Q: What does r²SCAN give for tetraarsenic triselenide (Pnma)?
A: The ion-clamped dielectric constant (r²SCAN) is 6.48.

Task: estimate the r²SCAN result for eta-AuSn4 (Ccce).
Answer: magnetization M 0.00 μB/atom

Task: estimate the RPA, on RPBE's structures result for Y₂NiRh₄B₄(010) (Fmmm).
Answer: OH adsorption energy E_ads calculated within the random-phase approximation (RPA) -2.11 eV, adsorption energy ΔE_ads of O at the random-phase approximation (RPA) level -2.63 eV and RPA relative adsorption energy E_ad(O) − E_ad(OH) -0.52 eV

Task: estimate the r2SCAN, from the Fermi surface result for UMn4Al8 (I4/mmm).
Answer: mean plasma energy ħω_p 3.54 eV

Task: estimate the r²SCAN result for Sb₄Te₂Se (R3̄m).
Answer: magnetization M 0.00 μB/atom

Task: estimate the r²SCAN result for the (211) surface of Co2B (I4/mcm).
Answer: γ_surf 2.61 J/m2

Q: What does r²SCAN give for PdAu₄ (R3̄m)?
A: The K_0 is 160 GPa.

Task: estimate the r²SCAN result for Ca₅CdO₆ (C2/m).
Answer: magnetization M 0.00 μB/atom

Task: estimate the PET-MAD, in a cluster expansion on structures that the potential relaxed and DFT didn't result for ZrNbC2 (R-3m) (pair: Nb Zr).
Answer: disordering temperature from a cluster expansion fitted to a machine-learning potential 230 K, T for full site disorder (MLIP-based CE) 230 K, anti-site defect concentration at T = 1000 K (MLIP-trained CE) 50 % and chemical ordering energy from a cluster expansion fitted to a machine-learning potential 9 meV atom⁻¹

Q: What does r²SCAN give for CsMn₂P₂(001) (I4/mmm)?
A: The γ_surf is 0.32 J/m2.

Q: What does r²SCAN give for SrYNi (Cmcm)?
A: The ρ is 4.27 g cm⁻³, the E_compound − E_competing phases is 85 meV atom⁻¹, the atomization energy per atom is 3.69 eV atom⁻¹ and the electronic density of states at the Fermi level N(E_F) is 0.90 per eV per atom.

Task: estimate the r2SCAN+rVV10 result for In₂Te₂Se(110) (Cc) (remark: may be polar).
Answer: γ_surf 0.52 J/m2

Q: What does r²SCAN give for SrAl₂Sb₂O₇ (R32)?
A: The K_0 is 65 GPa.

Task: estimate the r²SCAN result for MgPt₇(SO₄)₈ (P1̄).
Answer: volume 14.5 Å³/atom

Q: What does r²SCAN give for Fe₆Ga₂Al (Cm)?
A: The volume is 12.4 Å³/atom.

Q: What does RPBE give for Fe₅Pt₄(110) (I4/mmm) (remark: on (110), next to Fe and Pt)?
A: The dissociative chemisorption energy of H₂ with fragments on neighbouring sites at the RPBE level is -0.35 eV.

Task: estimate the DFT-LDA result for SrAu₂Ge₂ (I4/mmm).
Answer: modulus of rigidity (G) 30 GPa and modulus of elasticity 82 GPa

Task: estimate the r2SCAN+rVV10 result for Na2AgGdBr6 (R-3).
Answer: ρ 4.49 g cm⁻³, E_compound − E_competing phases 26 meV atom⁻¹ and atomization energy per atom 3.49 eV atom⁻¹

Q: What does r²SCAN give for ZrVSi (I4/mmm)?
A: The E_form is -0.80 eV atom⁻¹.

Q: What does a fit to the RPA's screening (on r2SCAN's bands) give for MgBe2Se3 (Cmc21)?
A: The screening parameter μ is 1.22 Å⁻¹.

Q: What does r²SCAN give for La₂Fe₂Co₁₅ (R3̄m)?
A: The magnetization M is 1.61 μB/atom.

Q: What does HSE give for YTa(PO₄)₂(SO₄) (Cc)?
A: The theoretical band-gap energy is 4.80 eV.

Task: estimate the r2SCAN+rVV10 result for strontium zincate (Pnma).
Answer: hole polaron level above the VBM 0.65 eV and self-trapping energy E_ST of a hole 0.21 eV

Q: What does r²SCAN give for Cs₂LiTbCl₆ (Fm3̄m)?
A: The E_form is -2.46 eV atom⁻¹.

Task: estimate the r²SCAN result for the (011) surface of CuSbS (Pnma).
Answer: WF 4.75 eV

Q: What does r²SCAN give for Y₃Cu₂Ga (Cmcm)?
A: The surface energy for the energetically favored orientation and termination is 0.93 J/m2 and the WF of the most easily formed facet in its most stable termination is 2.97 eV.

Q: What does r2SCAN+rVV10 give for InSbTe₄ (Cmc2₁)?
A: The theoretical band-gap energy is 0.13 eV.

Q: What does r²SCAN give for Pb3Zn3V2TeO14 (P321)?
A: The magnetization M is 0.00 μB/atom.

Q: What does r²SCAN give for Zr₂HgIn₃(010) (Cmmm)?
A: The WF is 4.21 eV.

Q: What does HSE06+D3 give for Cu₂ZnSiTe₄ (I4̄2m)?
A: The magnetization M is 0.00 μB/atom.

Q: What does r²SCAN give for ThHf₂N₃(0001) (P3̄m1)?
A: The WF is 3.21 eV.

Q: What does DD-RSH-CAM with spin-orbit coupling give for orthorhombic BaSi2 (Pnma)?
A: The theoretical band-gap energy is 1.26 eV.
Measurements on it find a band gap of 1.24 eV (diffuse reflectance).